Calculated properties

Task: estimate the DFT-r2SCAN result for Dy₆O₈(O₂) in C2/m, no. 12.
Answer: volume per atom 13 Å^3/atom

Task: estimate the r2SCAN+rVV10 result for HfNAt in Pmmn, no. 59.
Answer: volume per atom 25 Å^3/atom

Task: estimate the DFT-r2SCAN result for Rb2MnS2 in Ibam.
Answer: volume per atom 29 Å^3/atom
Experimentally, Rb2MnS2 (Ibam) has a volume of 29.44 Å³/atom (diffraction).

Task: estimate the DFT-PBE result for TaW₂ in C2/m, no. 12.
Answer: volume per atom 17 Å^3/atom

Q: What does DFT-r2SCAN give for LaPtAl in P21/c?
A: The volume per atom is 23 Å^3/atom.

Task: estimate the r2SCAN+U+rVV10 result for Li₅V₂Mo₃O₁₀ in P1, no. 1.
Answer: volume per atom 10 Å^3/atom

Q: What does DFT-r2SCAN give for TcMnP in Pnma, no. 62?
A: The volume per atom is 14 Å^3/atom.

Task: estimate the DFT-r2SCAN result for LiLuMo2O8 in I-4.
Answer: volume per atom 12 Å^3/atom

Task: estimate the DFT-PBE result for YV2Si2 in I4/mmm.
Answer: volume per atom 17 Å^3/atom

Q: What does DFT-r2SCAN give for scheelite-type LiScF₄?
A: The volume per atom is 10 Å^3/atom.

Q: What does r2SCAN+rVV10 give for CsYTe2 in R-3m?
A: The volume per atom is 39 Å^3/atom.

Task: estimate the DFT-r2SCAN result for Dy2CoTcO6 in P21/c.
Answer: volume per atom 11 Å^3/atom

Q: What does DFT-r2SCAN give for CsAsF₄ in P2₁, no. 4?
A: The volume per atom is 20 Å^3/atom.
In experiments on it, the volume is 21.10 Å³/atom (diffraction).

Q: What does DFT-HSE06 give for KZnP in P6₃/mmc, no. 194?
A: The volume per atom is 25 Å^3/atom.
When it is measured, the volume is 24.48 Å³/atom (diffraction).

Task: estimate the DFT-r2SCAN result for Zr6FeSn2 in P-62m (no spin).
Answer: volume per atom 21 Å^3/atom

Q: What does r2SCAN+U give for SrFeF₆ in C2/m, no. 12?
A: The volume per atom is 13 Å^3/atom.

Task: estimate the DFT-r2SCAN result for Mo₂NH in I4₁/amd, no. 141.
Answer: volume per atom 9 Å^3/atom

Task: estimate the DFT-r2SCAN result for TlFeO₂ in Ima2, no. 46.
Answer: volume per atom 16 Å^3/atom

Task: estimate the r2SCAN+U result for pyrochlore Y₂Mn₂O₇.
Answer: volume per atom 11 Å^3/atom
In the lab, it shows a volume of 11.03 Å³/atom (diffraction).

Q: What does r2SCAN+U give for Rb₇Mn₂F₁₁ in Cmmm, no. 65?
A: The volume per atom is 20 Å^3/atom.

Task: estimate the DFT-r2SCAN result for Pb₅Fe₂O₇Cl₂ in I4/mmm, no. 139.
Answer: volume per atom 17 Å^3/atom

Task: estimate the DFT-PBE result for Cs₅GdS₄ in P4₂/nmc, no. 137.
Answer: volume per atom 54 Å^3/atom

Task: estimate the r2SCAN+rVV10 result for CoO(OH) in Pna2₁, no. 33 (no spin).
Answer: volume per atom 7 Å^3/atom
Measurements on CoO(OH) (P63/mmc) find a volume of 7.77 Å³/atom (diffraction).

Task: estimate the r2SCAN+U result for CrF3 in Cmcm.
Answer: volume per atom 14 Å^3/atom

Task: estimate the DFT-r2SCAN result for Th₂O₂NH in P4̄m2, no. 115.
Answer: volume per atom 15 Å^3/atom

Task: estimate the DFT-r2SCAN result for K2GeF6 in P-3m1.
Answer: volume per atom 14 Å^3/atom
Experiment gives K2GeF6 (P-3m1) a volume of 14.13 Å³/atom (diffraction).

Task: estimate the DFT-r2SCAN result for MgNi3B2 in P6422.
Answer: volume per atom 10 Å^3/atom

Task: estimate the DFT-r2SCAN result for NaAgI₂ in P4/nmm, no. 129.
Answer: volume per atom 31 Å^3/atom

Q: What does DFT-r2SCAN give for CaLuNi₈B₂ in P6/mmm, no. 191?
A: The volume per atom is 12 Å^3/atom.

Task: estimate the r2SCAN+U result for Mn3F8 in P2.
Answer: volume per atom 13 Å^3/atom

Q: What does DFT-r2SCAN give for BaRh₄P₄ in Cmmm, no. 65?
A: The volume per atom is 22 Å^3/atom.

Task: estimate the DFT-r2SCAN result for SrPt₂Ge₂ in I4/mmm, no. 139.
Answer: volume per atom 20 Å^3/atom